DFT results

dolomite-type SrB2SnO6 [R-3], Bi substituting for Sn, 1 in 4 | DFT (r2SCAN) | substitutional energy: 3.19 eV
10H-PbI2, two-dimensional structure, 1 layer | PET-OMat-S+D3(BJ) (machine-learned potential) | E_form: -0.87 eV per atom
NaYbS2 [R-3m] | PET-OMat-S (machine-learned potential) | E_form: -1.87 eV per atom
In2O3 [C2/m] | PBE0+D3(BJ) | theoretical VBM–CBM gap: 2.95 eV; vs experimental value: In2O3 (cubic, Ia-3): band gap = 2.8 eV
HfZrCN [P3m1], W atom occupying a Zr lattice site (W_Zr), 11.1% W | DFT (r2SCAN) | D(E) averaged from about 0.4 eV below to about 0.4 eV above EF: 0.283 states/eV per atom
HfZrN2 [P-6m2], neutral Zr-on-Hf antisite, 36-atom cell | DFT (PBE) | D(E) averaged from about 0.4 eV below to about 0.4 eV above EF: 0.260 states/eV per atom
WTe2, Ta atom occupying a W lattice site (Ta_W) in a sheet, 14.3% Ta | DFT (PBEsol) | distance between the outermost atomic planes: 3.696 angstrom | mean dopant–neighbour distance over the 6 closest atoms: 2.751 angstrom | per-atom area change ΔA/A0: 0.851 %
Fe2SSe [P4mm] | PBE+D3(BJ) (remark: doubtful) | frequency of the lowest Γ-point optical mode (negative values denote imaginary frequencies): 189.7 cm-1
antifluorite Mg2Ge [Fm-3m], (311) surface, 9.6 Å film | PET-OMat-S (machine-learned potential) | surface energy σ: 1.05 J m-2
alpha-cristobalite SiO2 [P41212], (100) surface, 5.1 Å film | PBE+D3 | E_vac − E_VBM: 8.55 eV; vs experimental value: SiO2 (amorphous): ionisation energy = 9.4 eV
BiSbTe3 [R3m], two-dimensional structure, 2 layers | HSE06@PBE | theoretical VBM–CBM gap: 0.68 eV
Sb2S3 [R-3m] | DFT (LDA) (remark: doubtful: the gap is so narrow that the bands may be crossed or inverted) | theoretical VBM–CBM gap: 0.11 eV; vs experimental value: Sb2S3 (orthorhombic): band gap = 1.7 eV (0 K, approximate)
IrWO5 [Amm2] | PET-OMat-S (machine-learned potential) | GH: 85.81 GPa | Hill-averaged Young's modulus: 224.2 GPa
HfZr2Ni3Al3 [Amm2] | DFT (PBEsol) | average distance from Hf to its 11 nearest neighbors: 2.837 angstrom
Ge-III(001), 5.3 Å film, hydrogen-capped | hybrid DFT (HSE06) | theoretical Eg^dir: 2.648 eV
scheelite-type HfGeO4(001), 5.2 Å film | DFT (PBEsol) | electron affinity (EA): 4.02 eV
ThAgPO [P4/nmm], (100) surface, 9.9 Å film | DFT (r2SCAN) | electron affinity (EA): 3.09 eV
TaSiC2 [P63mc], neutral Si-on-C antisite (3-fold site), 32-atom cell, from the pure elements | DFT (PBEsol) (remark: doubtful: it includes the strain energy of another functional's geometry) | E_f: 1.47 eV
GaAl3N4(010) [Cm], 4.7 Å film | DFT (PBEsol) | surface energy σ: 2.37 J m-2
pyrite-type RuTe2, Sb atom occupying a Ru lattice site (Sb_Ru), 1 in 8 | DFT (PBEsol) | unit cell dimension a: 6.474 angstrom | mean dopant–neighbour distance over the 6 closest atoms: 2.925 angstrom | relative change in volume per atom: 5.423 %
BN [P-6m2], two-dimensional structure, 3 layers | hybrid DFT (HSE06) | theoretical VBM–CBM gap: 5.77 eV; vs experimental value: BN (P-6m2): optical gap = 5.83 eV (film, 1 layer, UV-vis absorption)
CdTeMoO6 [P-42_1m], two-dimensional structure, 1 layer | HSE06@PBE | E_vac − E_VBM: 8.95 eV
Li2Mg3As2S [P4/mmm], neutral Mg vacancy (V_Mg) (6-fold site), 32-atom cell | DFT (PBE) | average nearest-neighbor outward relaxation at the defect site: 0.169 angstrom | greatest distance moved by any host atom: 0.221 angstrom
Cd2Zn4S3TeSe2 [Cm] | DFT (r2SCAN) | ΔE_mix vs. Cm Cd2Zn4S3Te3 and Cm Cd2Zn4S3Se3: 16.77 meV per atom
alpha-Si3N4, S atom occupying a N lattice site (S_N) (site 1 of 4), 1 in 16 | DFT (PBE) | theoretical largest gap near EF: 3.340 eV | theoretical E_LUMO − E_HOMO: 0.118 eV; vs experimental value: undoped Si3N4 (P31c): optical gap = 5.6 eV (powder, diffuse reflectance edge)
Zn4S3Se [P3m1], (11-20) surface, 3.8 Å film | hybrid DFT (HSE06) | theoretical VBM–CBM gap: 4.17 eV
GaAlSb2(11-20) [R3m], 6.5 Å film | DFT (PBE) | electron work function: 4.73 eV
delafossite AgInO2 [R-3m], neutral Ag vacancy (V_Ag), 28-atom cell | PBE+D4 | total spin moment per cell: 1 μ_B | largest single-site spin moment (m_max): 0.091 μ_B
orthorhombic CrAs(100), 8.4 Å film | DFT (r2SCAN) (remark: doubtful: it includes the strain energy of another functional's geometry) | surface energy σ: 1.41 J m-2
GeSiO4 [C2221], neutral O vacancy (site 1 of 2), 24-atom cell, from the pure elements | DFT (PBEsol) (remark: doubtful: it includes the strain energy of another functional's geometry) | E_f: 3.89 eV
Pb4TeS3 [Pm-3m] | DFT (PBE) | D_calc: 7.411 g cm⁻³ | mean NN distance: 3.089 angstrom | unit cell dimension a: 6.178 angstrom | average distance from S to its 6 nearest neighbors: 3.089 angstrom | average distance from Te to its 6 nearest neighbors: 3.089 angstrom
MgZnSe2(11-20) [R3m], 8.3 Å film | HSE06@PBE | electron affinity (EA): 3.51 eV